- cementite-type Pd3Si: PET-MAD (a learned potential that was trained on r2SCAN), at its own relaxed structure and not DFT's formation energy per atom -0.61 eV atom⁻¹; vs lab value: formation enthalpy -253 kJ/mol (298 K)
- antiperovskite Ni3MgC: rev-vdW-DF2 formation energy per atom -0.15 eV atom⁻¹
- 1T-VSe2: optB88-vdW formation energy per atom -0.72 eV atom⁻¹
- Fe2CoGa in F-43m: OFR2 formation energy per atom -0.15 eV atom⁻¹
- CsCl-type CdTm: r2SCANh formation energy per atom -0.37 eV atom⁻¹
- orthorhombic Au3Hf in Pmmn, No. 59: PBE+D3 formation energy per atom -0.50 eV atom⁻¹
- L12 Rh3Th: vdW-DF-cx formation energy per atom -0.69 eV atom⁻¹; vs lab value: formation enthalpy -321.7 kJ/mol, or -0.8335 eV/atom (cubic, 298 K)
- β-FeNaO2: BEEF-vdW, with its ensemble's spread formation energy per atom -1.59 eV atom⁻¹; vs lab value: formation enthalpy -698.3 kJ/mol (orthorhombic, 298 K)
- tetragonal Hg6Cs2S7 in P4_2nm, No. 102: LDA formation energy per atom -0.48 eV atom⁻¹
- monoclinic GaCl3 in C2/m, No. 12: vdW-DF-cx formation energy per atom -1.22 eV atom⁻¹; vs lab value: formation enthalpy -525 kJ/mol (298 K, thermochemical tables)
- monoclinic Ca4LaO10B3 in Cm, No. 8: vdW-DF3-opt2 formation energy per atom -3.18 eV atom⁻¹
- cubic In3La in Pm-3m, No. 221: optB88-vdW formation energy per atom -0.49 eV atom⁻¹; vs lab value: formation enthalpy -49.94 kcal/mol, or -0.5414 eV/atom (AuCu3 type, 298 K, DTA)
- EuCdGeS4 in Ama2: LDA formation energy per atom -1.01 eV atom⁻¹
- monoclinic Ta2K3AsSe11 in Cc, No. 9: r2SCAN+D3 formation energy per atom -0.85 eV atom⁻¹
- B2 GaRh: PBE formation energy per atom -0.66 eV atom⁻¹; vs lab value: formation enthalpy -146.4 kJ/mol, or -0.7587 eV/atom (powder, high-temperature direct synthesis calorimetry)
- orthorhombic W2BiErO9 in Pnma, No. 62: PBE+D3 formation energy per atom -2.35 eV atom⁻¹
- trigonal Ta2NiBa3O9 in P-3m1, No. 164: r2SCAN+rVV10 formation energy per atom -3.12 eV atom⁻¹
- orthorhombic Ba3GeS5 in Pnma, No. 62: SCAN formation energy per atom -1.88 eV atom⁻¹
- chalcopyrite InAgSe2: vdW-DF2 formation energy per atom -0.43 eV atom⁻¹; vs lab value: formation enthalpy -241.8 kJ/mol
- monoclinic Hg3Tl2Se4 in C2/c, No. 15: PBEsol formation energy per atom -0.24 eV atom⁻¹
- orthorhombic Re3B in Cmcm, No. 63: r2SCAN formation energy per atom -0.22 eV atom⁻¹
- zinc blende MnS: MS2 formation energy per atom -0.83 eV atom⁻¹; vs lab value: formation enthalpy -47.6 kcal/mol, or -1.03 eV/atom (β, sphalerite, 298 K)
- Heusler GaFeCo2: PBE+D3 formation energy per atom -0.26 eV atom⁻¹; vs lab value: formation enthalpy -103.2 kJ/mol (powder, 298 K, high-temperature direct synthesis calorimetry)
- cubic elpasolite MnKCs2F6: r2SCAN+rVV10 formation energy per atom -3.09 eV atom⁻¹